DFT results

Pm<sub>4</sub>Bi<sub>2</sub>O<sub>9</sub> (Cm) | DFT (r2SCAN) | volume per atom: 17.1 Å3/atom
LiSrGaAs2 (Cmme) | DFT (r2SCAN) | volume per atom: 22.3 Å3/atom
ordered Li<sub>4</sub>Sn<sub>0.5</sub>Si<sub>0.5</sub> (P4/m) | DFT (r2SCAN) | volume per atom: 16.8 Å3/atom
Na<sub>2</sub>Ga<sub>2</sub>SnS<sub>6</sub> (I-42d) | r2SCAN+rVV10 | volume per atom: 24.1 Å3/atom
TiCoB (Pmma), no spin | DFT (r2SCAN) | volume per atom: 10.1 Å3/atom
BaSc2S4 (P21/m) | r2SCAN+rVV10 | volume per atom: 25.5 Å3/atom
Ca2Bi2Se2S3 (R-3m) | DFT (r2SCAN) | volume per atom: 26.8 Å3/atom
Rh<sub>4</sub>AsTe<sub>7</sub> (R3) | optB86b-vdW | volume per atom: 22.1 Å3/atom
thallium(I) orthovanadate (Tl<sub>3</sub>VO<sub>4</sub>) (R3m) | DFT (r2SCAN) | volume per atom: 19.7 Å3/atom
CrF2 (P21/c) | DFT (r2SCAN) | volume per atom: 13.0 Å3/atom; vs expt.: volume = 12.96 Å³/atom (diffraction)
AuScO2 (P63/mmc) | r2SCAN+rVV10 | volume per atom: 13.6 Å3/atom
Nb<sub>2</sub>Bi (I4/mmm) | DFT (r2SCAN) | volume per atom: 22.4 Å3/atom